Compound & Space group & Case & experiment & Theory & Remark & Result \\
\hline
Pb2ZrTiO6 & Pmm2 & - & - & r2SCANh & - & calculated minimum vertical band gap 3.462 eV \\
monoclinic intermetallic Co$_{7}$Cu & C2/m & uniaxially strained by +1% along [001] & - & PBEsol & - & maximum first-shell bond length around copper 2.501 angstrom; mean strain normal to the load axis -0.357 % \\
orthorhombic intermetallic CoCu & Pmm2 & - & - & PBEsol & - & V/N 10.9 A^3/atom \\
LiCaAlAs2 & Pmmm & - & - & PW91 & - & DOS within ~0.2 eV of E$_{F}$ 0.458 states/eV per atom \\
GeSe2 & - & sheet, +3.2% biaxial strain in its plane & - & PBE+D3(BJ) & - & energy difference ΔE with respect to the unstrained lattice 20.40 meV/atom; average in-plane stress (tensile positive) 2.607 N/m \\
wurtzite lithium fluoride & P6$_{3}$mc & - & LiF (Fm-3m): band gap = 14.2 eV (single crystal, direct) & PBE0@PBE & - & calculated minimum vertical band gap 10.65 eV \\
trigonal Al$_{2}$NP & P3m1 & shear strain of +6.75% between the [0001] and [1$\bar{1}$00] directions & - & PET-OMat-S (machine-learned potential) & - & energy difference ΔE with respect to the unstrained lattice 10.37 meV/atom; σ$_{shear}$ 3.280 GPa \\
tetragonal ordered Sn$_{0.5}$Ge$_{0.5}$ & I$\bar{4}$m2 & uniaxially strained by +2.4% along [110] & - & PBEsol & - & V/N 22.8 A^3/atom \\
carbon & - & two-dimensional structure, in-plane uniaxial ε = +2%, ⊥ shortest lattice translation, other dimensions kept constant & - & revPBE & - & E$_{vac}$ − E$_{F}$ 4.25 eV \\
HfZrSi2O8 & I-4 & +2% uniaxial strain along [001] & - & PBE & - & hole conductivity effective mass (directional harmonic mean) 1.540 mₑ \\
GeSb$_{2}$S$_{4}$ & - & two-dimensional structure, under an in-plane biaxial strain of +1% & - & LDA & - & calculated bandgap energy 0.00 eV \\
hexagonal intermetallic HoMn$_{9}$In$_{2}$ & P6$_{3}$/mmc & - & - & PBE & - & V/N 14.8 A^3/atom \\
Heusler Rh$_{2}$MnSn & - & - & volume = 15.20 Å³/atom (diffraction) & PET-OMat-S (machine-learned potential) & - & V/N 15.6 A^3/atom \\
rhombohedral ordered In$_{0.6}$Ga$_{0.4}$P$_{0.8}$As$_{0.2}$ & R3m & - & - & MACE-MPA-0 (machine-learned potential) & - & Voigt–Reuss–Hill shear modulus 30.26 GPa; Hill Young's modulus E$_{H}$ 78.78 GPa; single-crystal elastic constant C11 113.4 GPa; single-crystal elastic constant C12 45.35 GPa; single-crystal elastic constant C13 38.61 GPa; single-crystal elastic constant C33 123.6 GPa \\
hexagonal ordered Sn$_{1.5}$Ge$_{1.5}$N$_{4}$ & P$\bar{6}$ & - & - & PBE & - & a 8.512 angstrom; length of lattice vector c 3.278 angstrom; ρ$_{calc}$ 5.538 g/cm³; average distance from each atom to its closest neighbor 1.914 angstrom; shortest center-to-vertex distance in the Sn coordination polyhedron 2.019 angstrom; maximum first-shell bond length around tin 2.098 angstrom \\
trigonal Bi$_{6}$TeSe$_{5}$ & P3m1 & - & - & PET-OMat-S (machine-learned potential) & doubtful: it includes the strain energy of another functional's geometry & E$_{f}$ -0.27 eV per atom \\
hexagonal AuGaO$_{2}$ (gold gallium oxide) & P6$_{3}$/mmc & at the lattice parameters of AgGaO$_{2}$ & - & PET-OMAD-S (machine-learned potential) & - & Voigt–Reuss–Hill shear modulus 61.76 GPa; Hill Young's modulus E$_{H}$ 164.9 GPa; single-crystal elastic constant C11 248.8 GPa; single-crystal elastic constant C12 98.40 GPa; single-crystal elastic constant C13 105.8 GPa; single-crystal elastic constant C33 426.7 GPa \\
monoclinic barium dititanate & C2 & biaxially strained by -1.2% in the (100) plane & - & PBEsol & - & hole conductivity effective mass (directional harmonic mean) 2.465 mₑ; energy difference ΔE with respect to the unstrained lattice 2.873 meV/atom; average in-plane stress (tensile positive) -2.969 GPa \\
monoclinic ordered Cs$_{0.5}$Rb$_{1.5}$Se$_{3}$ & Cm & biaxially strained by -4.5% in the (001) plane & - & MACE-MPA-0 (machine-learned potential) & doubtful: it relaxed to a cell whose proportions differ from the given one's by over 8% & V/N 36.5 A^3/atom \\
trigonal tellurium & P3$_{1}$21 & biaxially strained by -1.6% in the (0001) plane & unstrained Te (P3121): volume = 33.99 Å³/atom (diffraction) & PBE+D3(BJ) & - & V/N 31.1 A^3/atom \\
hexagonal TiNbAlC (titanium niobium aluminum carbide) & P$\bar{6}$m2 & - & - & WC & - & DOS within ~0.2 eV of E$_{F}$ 0.343 states/eV per atom \\
orthorhombic intermetallic La$_{2}$IrSn$_{4}$ & Amm2 & biaxially strained by +3% in the (010) plane & - & SevenNet-0 (machine-learned potential) & - & V/N 28.0 A^3/atom \\
rhombohedral ordered Al$_{0.5}$Ga$_{0.5}$N & R$\bar{3}$m & - & - & r2SCAN & - & V/N 8.8 A^3/atom \\
Al4SbP3 & P-43m & - & - & GFN1-xTB (tight binding) & - & B$_{0}$ 73 GPa \\
EuZnCl4 & Pnna & - & - & PBE+U & - & highest spin magnetic moment among all atomic sites 6.740 μ_B \\
cubic intermetallic Ti$_{3}$Ag & Pm$\bar{3}$m & biaxially strained by +2% in the (001) plane & - & r2SCAN & doubtful & DOS within ~0.2 eV of E$_{F}$ 1.257 states/eV per atom; mean Fermi speed 1.987 10⁵ m/s; spin polarisation in the vicinity of the Fermi level -4.17 %; highest spin magnetic moment among all atomic sites 0.693 μ_B \\
cubic indium monotelluride & Fm$\bar{3}$m & at a pressure of 3 GPa & InTe (Fm-3m) at ambient pressure: volume = 29.22 Å³/atom (diffraction) & PET-OMat-S (machine-learned potential) & - & V/N 29.2 A^3/atom \\
orthorhombic ordered Mo$_{0.5}$W$_{0.5}$O$_{2}$ & Cmmm & - & - & PBEsol & - & V/N 10.9 A^3/atom \\
In3AlN4 & R3m & +1.6% biaxial strain in the (0001) plane, other dimensions held & - & CHGNet 0.3.0+D3(BJ) (machine-learned potential) & - & energy difference ΔE with respect to the unstrained lattice 5.776 meV/atom; average in-plane stress (tensile positive) 3.866 GPa \\
body-centered cubic titanium & - & - & volume = 17.68 Å³/atom (298 K, diffraction) & PBE & - & V/N 17.2 A^3/atom \\
rhombohedral ordered Ba$_{0.5}$Sr$_{0.5}$Hf$_{0.5}$Zr$_{0.5}$O$_{3}$ & R$\bar{3}$m & uniaxially strained by +2% along [1$\bar{1}$00] & - & HSE06@PBE & - & calculated minimum vertical band gap 5.160 eV \\
hexagonal intermetallic LiBaBi & P$\bar{6}$m2 & - & - & PBE0 & - & calculated bandgap energy 1.46 eV \\